monoclinic AgCNS in C2/c, no. 15, +4.5% shear strain between [100] and [010] | r2SCAN meta-GGA | computed energy band gap 2.73 eV; vs measured: AgCNS (C2/c): band gap = 3.4 eV (powder, nanostructure, diffuse reflectance)
tetragonal Sr2CoSbO6 in I4/m, no. 87, on the lattice of Sr2CoBiO6 | r2SCAN meta-GGA | computed energy band gap 0.73 eV
Pb2Li2STeF2 in P4mm | B3LYP | computed energy band gap 2.04 eV
trigonal Sn2ZnCdTe4 in P3m1, no. 156, +2% biaxial strain in the (0001) plane | rev-vdW-DF2 | computed energy band gap 0.18 eV
rhombohedral moly disulfide in R-3m, no. 166, on the lattice of NbS2 | HSE06+D3(BJ) | computed energy band gap 0.00 eV
orthorhombic MnFe3Al2 in Cmmm, no. 65, at 4 GPa | PBEsol+DMFT | computed energy band gap 0.00 eV
monoclinic AgSn2InTe4 in P2/m, no. 10 | r2SCAN meta-GGA | computed energy band gap 0.00 eV
monoclinic Sc2V2AsP3O16 in Cm, no. 8, spins alternating (001) planes | r2SCAN meta-GGA | computed energy band gap 1.04 eV
delafossite CuGaO2 in R-3m, +0.75% uniaxial strain along [11-20] | HSE06 hybrid DFT | computed energy band gap 2.40 eV; vs measured: unstrained CuGaO2 (R-3m): band gap = 2.55 eV (powder, optical absorption)
Zr3Ga2 in P4/mbm | DFT-LDA | computed energy band gap 0.00 eV
trigonal V3S2Se4 in P3m1, no. 156 | r2SCAN+D3(BJ) | computed energy band gap 0.00 eV
rhombohedral KBiSTe in R3m, no. 160, R3m order with 33% unlike pairs | r2SCAN meta-GGA (remark: doubtful: a label or description may not fit the structure that was computed) | computed energy band gap 1.74 eV
monoclinic BiIn2YTe6 in Cm, no. 8 | HSE06+D3(BJ) | computed energy band gap 0.74 eV
monoclinic CoCu2Al4 in C2/m, no. 12, +1% biaxial strain in the (001) plane | HISS | computed energy band gap 0.00 eV
CO2 in P42/mnm, started as P42/mnm | HSE06 hybrid DFT | computed energy band gap 8.43 eV
monoclinic ordered W0.6Mo0.4N in Cm, no. 8, -0.5% biaxial strain in the (001) plane | r2SCAN meta-GGA | computed energy band gap 0.00 eV